Computed values

rhombohedral cesium germanium bromide by PBEsol+D3 (remark: doubtful: this method may have relaxed the cell to another structure than the given one) => elastic tensor component C33 49.34 GPa, elastic tensor component C44 23.33 GPa, Hill-averaged Poisson ratio 0.261, longitudinal sound velocity v_l (polycrystalline) 3.509 km/s, transverse wave speed c_T in a polycrystalline solid 1.996 km/s, Debye temperature from elastic constants 206.9 K
AlGaP2 (R3m, #160) by DFT (PBE) => elastic tensor component C33 162.9 GPa, elastic tensor component C44 43.34 GPa
hexagonal tungsten carbide, at the lattice parameters of WN by DFT-LDA => elastic tensor component C33 1009 GPa, elastic tensor component C44 347.2 GPa, Hill-averaged Poisson ratio 0.218, longitudinal sound velocity v_l (polycrystalline) 7.397 km/s, transverse wave speed c_T in a polycrystalline solid 4.440 km/s, Debye temperature from elastic constants 679.3 K [experimental value: unstrained WC (P-6m2): C33 = 972 GPa (single crystal, ultrasonic pulse-echo), C44 = 328 GPa (single crystal, ultrasonic pulse-echo), longitudinal speed of sound = 6900 m/s, transverse speed of sound = 4.18 km/s (ultrasonic), Debye temperature = 493 K (calorimetric); unstrained WC (hexagonal, P-6m2): Poisson's ratio = 0.22]
Sn3SiO8 (R-3, #148) by DFT-LDA => elastic tensor component C33 488.2 GPa, elastic tensor component C44 106.7 GPa, Hill-averaged Poisson ratio 0.286, longitudinal sound velocity v_l (polycrystalline) 7.649 km/s, transverse wave speed c_T in a polycrystalline solid 4.189 km/s, Debye temperature from elastic constants 649.9 K
BaK2S2 (P-3m1, #164) by DFT-LDA => elastic tensor component C33 43.12 GPa, elastic tensor component C44 19.42 GPa, Hill-averaged Poisson ratio 0.300, longitudinal sound velocity v_l (polycrystalline) 4.292 km/s, transverse wave speed c_T in a polycrystalline solid 2.295 km/s, Debye temperature from elastic constants 244.5 K
ScSbSe3 (R3m) by PBE+D3(BJ) => elastic tensor component C33 58.71 GPa, elastic tensor component C44 22.25 GPa, Hill-averaged Poisson ratio 0.241
In2GaP3 (P3m1) by DFT (PBEsol) => elastic tensor component C33 140.5 GPa, elastic tensor component C44 32.35 GPa, Hill-averaged Poisson ratio 0.280, empirical Vickers hardness estimate 5.523 GPa, longitudinal sound velocity v_l (polycrystalline) 5.101 km/s, transverse wave speed c_T in a polycrystalline solid 2.821 km/s
LiTaO3 (P4/mbm) by DFT (PBEsol) => elastic tensor component C33 525.4 GPa, elastic tensor component C44 70.68 GPa, Hill-averaged Poisson ratio 0.226, longitudinal sound velocity v_l (polycrystalline) 6.606 km/s, transverse wave speed c_T in a polycrystalline solid 3.928 km/s, Debye temperature from elastic constants 576.8 K [experimental value: LiTaO3 (R3c): longitudinal speed of sound = 6.19 km/s (acoustic velocity for backward Brillouin scattering), Debye temperature = 452 K (diffraction, tantalum-rich crystal, X-ray Debye-Waller factor); LiTaO3 (trigonal, R3c): Poisson's ratio = 0.207 (298 K, Hill average of single-crystal elastic constants), transverse speed of sound = 3.514 km/s (298 K, Hill average of single-crystal elastic constants)]
KSr2AsCl2 (P-6m2, #187) by DFT (PBEsol) => elastic tensor component C33 54.10 GPa, elastic tensor component C44 9.64 GPa, Hill-averaged Poisson ratio 0.287, longitudinal sound velocity v_l (polycrystalline) 3.700 km/s, transverse wave speed c_T in a polycrystalline solid 2.023 km/s, Debye temperature from elastic constants 214.2 K
ThB2C (R-3m, #166) by DFT (PBEsol) => elastic tensor component C33 346.3 GPa, elastic tensor component C44 94.44 GPa, Hill-averaged Poisson ratio 0.224, longitudinal sound velocity v_l (polycrystalline) 6.319 km/s, transverse wave speed c_T in a polycrystalline solid 3.768 km/s, Debye temperature from elastic constants 541.0 K
YGaO3 (R32, #155) by r2SCAN meta-GGA => elastic tensor component C33 227.1 GPa, elastic tensor component C44 63.14 GPa, Hill-averaged Poisson ratio 0.332, longitudinal sound velocity v_l (polycrystalline) 6.885 km/s, transverse wave speed c_T in a polycrystalline solid 3.456 km/s, Debye temperature from elastic constants 503.6 K
Cd2SnGeO6 (R3), on the lattice of Zn2SnGeO6 by DFT (PBEsol) => elastic tensor component C33 285.8 GPa, elastic tensor component C44 86.37 GPa
trigonal Te (P3221) by DFT (PBE) => elastic tensor component C33 65.03 GPa, elastic tensor component C44 31.92 GPa, Hill-averaged Poisson ratio 0.212, longitudinal sound velocity v_l (polycrystalline) 2.682 km/s, transverse wave speed c_T in a polycrystalline solid 1.621 km/s, Debye temperature from elastic constants 163.6 K [experimental value: C33 = 72.2 GPa (trigonal, single crystal), C44 = 31 GPa, Poisson's ratio = 0.33 (hexagonal), longitudinal speed of sound = 2610 m/s (hexagonal, 293 K), transverse speed of sound = 1.41 km/s (polycrystal, 98% dense, ultrasonic pulse-echo), Debye temperature = 153 K (low-temperature value)]
LaAgBiSb (P4/nmm, #129) by DFT (PBE) => elastic tensor component C33 67.58 GPa, elastic tensor component C44 31.82 GPa
hexagonal zinc telluride (P63mc, #186) by PBEsol+D3(BJ) => elastic tensor component C33 96.81 GPa, elastic tensor component C44 16.21 GPa, Hill-averaged Poisson ratio 0.337, longitudinal sound velocity v_l (polycrystalline) 3.748 km/s, transverse wave speed c_T in a polycrystalline solid 1.860 km/s, Debye temperature from elastic constants 205.1 K [experimental value: ZnTe (F-43m): Poisson's ratio = 0.3 (isotropic average of measured elastic constants), longitudinal speed of sound = 3.8 km/s (298 K), Debye temperature = 220 K]
Ga2TeSe (P63mc) by rev-vdW-DF2 => elastic tensor component C33 33.37 GPa, elastic tensor component C44 8.34 GPa, Hill-averaged Poisson ratio 0.248
2H-aluminum phosphide by DFT-LDA => elastic tensor component C33 178.6 GPa, elastic tensor component C44 36.92 GPa, Hill-averaged Poisson ratio 0.284, empirical Vickers hardness estimate 6.869 GPa, longitudinal sound velocity v_l (polycrystalline) 7.938 km/s, transverse wave speed c_T in a polycrystalline solid 4.358 km/s [experimental value: AlP (zincblende, F-43m): Knoop hardness = 500 kgf/mm² (300 K)]
InGa2P3 (P63mc) by r2SCAN meta-GGA => elastic tensor component C33 178.9 GPa, elastic tensor component C44 37.91 GPa, Hill-averaged Poisson ratio 0.253, empirical Vickers hardness estimate 7.006 GPa, longitudinal sound velocity v_l (polycrystalline) 5.676 km/s, transverse wave speed c_T in a polycrystalline solid 3.263 km/s
w-boron nitride (P63mc, #186) by DFT (PBEsol) => elastic tensor component C33 1048 GPa, elastic tensor component C44 333.1 GPa, Hill-averaged Poisson ratio 0.122, empirical Vickers hardness estimate 58.78 GPa, longitudinal sound velocity v_l (polycrystalline) 16.07 km/s, transverse wave speed c_T in a polycrystalline solid 10.54 km/s [experimental value: Knoop hardness = 3400 kgf/mm² (wurtzite), longitudinal speed of sound = 16000 m/s (wurtzite, orientational average, inelastic X-ray scattering), transverse speed of sound = 11450 m/s (wurtzite, orientational average, inelastic X-ray scattering); BN (cubic, F-43m): Poisson's ratio = 0.15]
nitratine (NaNO3) (R-3c) by DFT (PBEsol) => elastic tensor component C33 31.74 GPa, elastic tensor component C44 14.73 GPa [experimental value: C33 = 32.84 GPa (ultrasonic), C44 = 12 GPa (by ultrasonic pulse echo, on a single crystal)]
HfTiSe4 (P-3m1) by PBE+D3(BJ) => elastic tensor component C33 53.17 GPa, elastic tensor component C44 17.75 GPa, Hill-averaged Poisson ratio 0.204
Hf3BC2 (I4/mmm, #139) by DFT (PBE) => elastic tensor component C33 466.7 GPa, elastic tensor component C44 131.0 GPa
NaCuS (P4/nmm, #129) by r2SCAN meta-GGA => elastic tensor component C33 88.46 GPa, elastic tensor component C44 29.14 GPa, Hill-averaged Poisson ratio 0.276, longitudinal sound velocity v_l (polycrystalline) 4.884 km/s, transverse wave speed c_T in a polycrystalline solid 2.715 km/s, Debye temperature from elastic constants 352.2 K
SnSi13 (R3, #146), at the lattice parameters of GeSi13 by DFT (PBEsol) => elastic tensor component C33 195.2 GPa, elastic tensor component C44 52.37 GPa, Hill-averaged Poisson ratio 0.259, longitudinal sound velocity v_l (polycrystalline) 7.923 km/s, transverse wave speed c_T in a polycrystalline solid 4.518 km/s, Debye temperature from elastic constants 548.8 K
α-quartz silica by DFT (PBE) => elastic tensor component C33 106.3 GPa, elastic tensor component C44 56.52 GPa, Hill-averaged Poisson ratio 0.125, longitudinal sound velocity v_l (polycrystalline) 6.165 km/s, transverse wave speed c_T in a polycrystalline solid 4.036 km/s, Debye temperature from elastic constants 563.4 K [experimental value: C33 = 104.98 GPa (α-quartz), C44 = 58.26 GPa (α-quartz), Poisson's ratio = 0.084 (low quartz, 296 K), longitudinal speed of sound = 6.05 km/s (quartz, isotropic average), transverse speed of sound = 4.09 km/s (295 K, Voigt-Reuss-Hill average of measured elastic constants), Debye temperature = 567 K (from elastic constants, from Voigt-Reuss-Hill speeds of measured elastic constants)]
NaBiSeTe (R3m, #160) by DFT (PBEsol) => elastic tensor component C33 43.08 GPa, elastic tensor component C44 19.00 GPa, Hill-averaged Poisson ratio 0.261, longitudinal sound velocity v_l (polycrystalline) 3.048 km/s, transverse wave speed c_T in a polycrystalline solid 1.734 km/s, Debye temperature from elastic constants 186.5 K
Nb3AlC2 (P63/mmc, #194) by r2SCAN meta-GGA => elastic tensor component C33 352.6 GPa, elastic tensor component C44 159.6 GPa, Hill-averaged Poisson ratio 0.220, longitudinal sound velocity v_l (polycrystalline) 7.728 km/s, transverse wave speed c_T in a polycrystalline solid 4.630 km/s, Debye temperature from elastic constants 641.3 K
Cu2InGaO4 (P-3m1, #164) by RPBE => elastic tensor component C33 333.7 GPa, elastic tensor component C44 17.65 GPa, Hill-averaged Poisson ratio 0.358, longitudinal sound velocity v_l (polycrystalline) 5.292 km/s, transverse wave speed c_T in a polycrystalline solid 2.486 km/s, Debye temperature from elastic constants 351.9 K
hexagonal cadmium sulfide by DFT (PBE) => elastic tensor component C33 87.25 GPa, elastic tensor component C44 15.22 GPa [experimental value: C33 = 93.8 GPa (hexagonal, single crystal, constant electric field), C44 = 14.7 GPa (hexagonal, single crystal, 293 K, ultrasonic)]
VSiC2 (P3m1, #156) by r2SCAN meta-GGA => elastic tensor component C33 396.4 GPa, elastic tensor component C44 74.12 GPa, Hill-averaged Poisson ratio 0.290, longitudinal sound velocity v_l (polycrystalline) 9.580 km/s, transverse wave speed c_T in a polycrystalline solid 5.208 km/s, Debye temperature from elastic constants 780.4 K
ZrSSe (P3m1, #156) by DFT-LDA => elastic tensor component C33 48.67 GPa, elastic tensor component C44 13.26 GPa
BiSbS3 (R3m, #160) by PBE+D3(BJ) => elastic tensor component C33 40.70 GPa, elastic tensor component C44 24.06 GPa